crystal, space group, theory, volume per atom [Å^3/atom], observed
I2SbSc2, R-3m, r²SCAN+D4, 30.6, -
NdNiSi2, Cmcm, r2SCAN, 17.2, -
Be2MgP2, P-3m1, HSE06, 14.2, -
AgCl2, P-1, r²SCAN+rVV10, 23.6, -
Fe2NiO24P6Ti3, R3, r²SCAN+U, 12.1, -
LaSe2Tl, R-3m, r2SCAN, 32.4, -
Ca4ReN4, P-1, r2SCAN, 15.3, -
InTa2Ti2, I4/mmm, PBEsol, 17.8, -
CoGeSc2Si, C2/m, r2SCAN, 16.4, -
thiospinel Cr2S4Zn, -, r2SCAN, 17.9, volume = 17.78 Å³/atom (diffraction)
C2SSc4, R-3m, r2SCAN, 16.4, -
Ba3BrO2, P21/m, r2SCAN, 34.0, -
HgSe3Zn2, Imm2, r²SCAN+rVV10, 24.4, -
CLaO, C2/m, r²SCAN+rVV10, 17.1, -
Pb2Pr4Cl3, P-3m1, rev-vdW-DF2, 30.6, -
KSeTl, P21/m, HSE06, 35.9, -